{"compound": "copper chromium diselenide (CuCrSe₂)", "space_group": "R3m", "method": "DFT-PBEsol", "formation energy [eV/atom]": -0.33}
{"compound": "In2Sn", "space_group": "C2/m", "system": "(010) surface, 8.4 Å film", "method": "revPBE", "remark": "doubtful: the k-mesh, or the interpolation on it, may be too coarse", "density of states within about 0.2 eV of the Fermi level [states/eV per atom]": 0.605}
{"compound": "Ga2AlN3", "space_group": "Immm", "system": "C substituting for N (site 2 of 2), 6.67% C", "method": "DFT-PBEsol", "calculated widest gap near the Fermi level [eV]": 0.896, "calculated gap between filled and empty levels [eV]": 0.000, "expt.": "Ga2AlN3 (alloy, P63mc): band gap 4.09 eV (film, photoluminescence peak)"}
{"compound": "monoclinic indium monoselenide", "method": "DFT (LDA)", "hole mass (harmonic mean over directions) [m_e]": 0.208, "expt.": "InSe (hexagonal): hole mass 0.5 m_e (in the basal plane)"}
{"compound": "YAl3N4", "space_group": "P3m1", "method": "DFT-PBE", "calculated widest gap near the Fermi level [eV]": 2.301, "calculated gap between filled and empty levels [eV]": 2.301}
{"compound": "Ti₄NbN₅", "space_group": "Immm", "method": "DFT-PBE", "density of states within about 0.2 eV of the Fermi level [states/eV per atom]": 0.455}
{"compound": "Ba₃SrS₄", "space_group": "Pm-3m", "method": "DFT-PBE", "volume [Å³/atom]": 32.2}
{"compound": "HfTiO4", "space_group": "P-421m", "system": "(100) surface, 4.8 Å film", "method": "SevenNet-l3i5 (machine-learned potential)", "surface energy [J/m2]": 0.85}
{"compound": "In4AlGaAs2Sb4", "space_group": "Cm", "method": "DFT-PBEsol", "mean distance from Al to its 4 nearest neighbours [Å]": 2.602, "mean distance from Ga to its 4 nearest neighbours [Å]": 2.596}
{"compound": "aluminium vanadate (AlVO₄)", "space_group": "I-4m2", "system": "(100) facet, d_slab = 7.4 Å", "method": "DFT-PBEsol", "ionization energy [eV]": 7.80}
{"compound": "Pt₂SiGe", "space_group": "Pmc2₁", "method": "rev-vdW-DF2", "density of states within about 0.2 eV of the Fermi level [states/eV per atom]": 0.246}
{"compound": "Y₂Sc₃N₅", "space_group": "R-3m", "system": "neutral Y vacancy, 30-atom simulation cell", "method": "DFT (LDA)", "remark": "doubtful", "net spin moment of the cell [μB]": 0.972}
{"compound": "WSiC₂", "space_group": "P6₃mc", "system": "(11-20) facet, d_slab = 4.6 Å", "method": "r²SCAN+SOC", "work function [eV]": 4.63}
{"compound": "L10 PdZn", "method": "DFT-r2SCAN", "remark": "doubtful: it includes the strain energy of another functional's geometry", "formation energy [eV/atom]": -0.59}
{"compound": "roquesite (copper indium sulfide)", "system": "(110) facet, d_slab = 5.9 Å", "method": "DFT-PBE", "electron affinity [eV]": 4.31, "expt.": "CuInS2 (chalcopyrite, I-42d): electron affinity 4.04 eV"}
{"compound": "W₃Al", "space_group": "Immm", "method": "PET-MAD-S 1.6 (machine-learned potential)", "formation energy [eV/atom]": 0.03}
{"compound": "GaScN₂", "space_group": "R3m", "system": "(11-20) facet, d_slab = 9.9 Å", "method": "DFT (LDA)", "ionization energy [eV]": 4.32}
{"compound": "Fe3CoNi8", "space_group": "Cmmm", "system": "neutral Ni vacancy (site 1 of 3), 24-atom cell", "method": "DFT-r2SCAN", "density of states within about 0.4 eV of the Fermi level [states/eV per atom]": 0.564, "spin polarisation near the Fermi level [%]": -49.85, "net spin moment of the cell [μB]": 32.28, "largest spin moment on one atom [μB]": 3.187}
{"compound": "ZrTiGe₂Si₂", "space_group": "F222", "method": "DFT-r2SCAN", "formation energy [eV/atom]": -0.45}
{"compound": "CoNiSi₄", "space_group": "R-3m", "method": "DFT (LDA)", "lattice constant a [Å]": 3.749, "lattice constant c [Å]": 18.41}
{"compound": "Mg3ZnO4", "space_group": "R-3m", "system": "neutral Mg-on-Zn antisite, 32-atom cell", "method": "DFT-PBE", "mean outward shift of the defect site's first shell of neighbours [Å]": -0.026, "largest shift of a host atom [Å]": 0.026}
{"compound": "titanium orthosilicate (TiSiO₄)", "space_group": "Cmmm", "method": "DFT-r2SCAN", "remark": "doubtful: it includes the strain energy of another functional's geometry", "formation energy [eV/atom]": -3.06}
{"compound": "InAl3", "system": "(0001) film, about 8 Å thick, with Y for the outermost In", "method": "DFT-PBE", "mean distance to the nearest neighbour [Å]": 2.879, "height between the outermost atoms [Å]": 4.862, "distance from a replaced site to the nearest atom of the rest of the film [Å]": 2.964}
{"compound": "A-type yttria", "system": "(11-20) facet, d_slab = 3.6 Å", "method": "DFT (LDA)", "ionization energy [eV]": 4.85}